Hf6GeBi2 (P-6); TPSS; density of states N(E) averaged over approximately EF ± 0.4 eV: 0.672 states/eV per atom
Zr₂Sc₂Co₃Ga intermetallic (P4mm), 2 + 2 superlattice; MACE-MPA-0 (machine-learned potential); average volume per atom: 16.7 Å^3/atom
PdAuIn₃ intermetallic (P2/m), 1 + 1 superlattice; PET-OMat-S (machine-learned potential); GH: 19.51 GPa; isotropic Young's modulus in the Voigt–Reuss–Hill (VRH) scheme: 53.48 GPa; ν (Hill average): 0.370; polycrystalline longitudinal elastic wave velocity vl: 3.114 km s⁻¹; polycrystalline shear wave velocity: 1.412 km s⁻¹; Debye characteristic temperature from elastic data: 169.2 K
Cr₄Fe₂AlGa intermetallic (Pmmm), 1 + 1 superlattice; SevenNet-0 (machine-learned potential); K0: 212 GPa
indium bismuth selenide (InBiSe₂) (R-3m); r2SCAN+D3(BJ); average volume per atom: 27.9 Å^3/atom
Ta3Ti3WIr5 (Cmmm), 2 + 2 superlattice; DFT (PBEsol); formation enthalpy: -0.59 eV per atom
Zr₂Cu₂SiGeP₂ (P2₁/m), 2 + 2 superlattice; PET-OMAD-S (machine-learned potential); average volume per atom: 15.0 Å^3/atom
LaPdAlGa intermetallic (Amm2), 1 + 1 superlattice; r2SCAN-L; density of states N(E) averaged over approximately EF ± 0.4 eV: 0.693 states/eV per atom
NbIn intermetallic (R-3m); r2SCAN-L; density of states N(E) averaged over approximately EF ± 0.4 eV: 0.727 states/eV per atom
GeSeS (Pc), 1 + 1 superlattice; MACE-MPA-0+D3(BJ) (machine-learned potential); K0: 18 GPa
rock-salt zirconium(IV) carbide; rev-vdW-DF2; density of states N(E) averaged over approximately EF ± 0.4 eV: 0.163 states/eV per atom; GH: 168.9 GPa; isotropic Young's modulus in the Voigt–Reuss–Hill (VRH) scheme: 408.7 GPa; elastic stiffness coefficient c11: 490.2 GPa; elastic stiffness coefficient c12: 107.2 GPa; elastic stiffness coefficient c44: 155.3 GPa; vs experiment: shear modulus 162 GPa, Young's modulus 380 GPa (face-centred cubic, 293 K), C11 472 GPa (rock salt, single crystal), C12 98.7 GPa (single crystal, 298 K, carbon-deficient, ZrC0.89 to ZrC0.94), C44 159.3 GPa (rock salt, single crystal)
HfZrNi2Si4 (P4mm); HSE12; average volume per atom: 14.9 Å^3/atom
Pt₂TeSeS₂ (P3m1), 2 + 2 superlattice; HSE06+D3(BJ); calculated energy band gap: 0.00 eV
AlB2-type TiB2 (P6/mmm); DFT (r2SCAN); density of states N(E) averaged over approximately EF ± 0.4 eV: 0.136 states/eV per atom
zirconium platinum cobalt germanide (Zr₂PtCo₃Ge₄) (P-4m2); DFT (LDA); density of states N(E) averaged over approximately EF ± 0.4 eV: 0.575 states/eV per atom
Ta4VW (Pmmm), 1 + 1 superlattice; hybrid DFT (HSE06); average volume per atom: 16.9 Å^3/atom
antiperovskite Lu₃AlC (Pm-3m); r2SCAN-L (remark: doubtful: it includes the strain energy of another functional's geometry); formation enthalpy: -0.56 eV per atom
BaSbO₃ (C2/m); MVS (remark: doubtful); harmonic mean of the directional hole effective masses: 0.660 m_e
BaSrO2 (P-6m2), 3 + 3 superlattice; rigid-ion Morse (force field); average volume per atom: 18.9 Å^3/atom
Co2ZrSiGe (Cmmm), 1 + 1 superlattice; BEEF-vdW; density of states N(E) averaged over approximately EF ± 0.4 eV: 0.657 states/eV per atom
HfAuGa (F-43m); DFT (r2SCAN); K0: 139 GPa
BiNbO4 (P2/c); DFT (r2SCAN); average volume per atom: 13.2 Å^3/atom; vs experiment: BiNbO4 (P-1): volume 13.55 Å³/atom (diffraction)
copper silver indium telluride (CuAgIn₂Te₄) (Pm), 2 + 2 superlattice; PET-OMat-S (machine-learned potential); average volume per atom: 33.3 Å^3/atom
HfTiNi₃CuGa₂ (P3m1), 1 + 1 superlattice; DFT (r2SCAN); average volume per atom: 13.8 Å^3/atom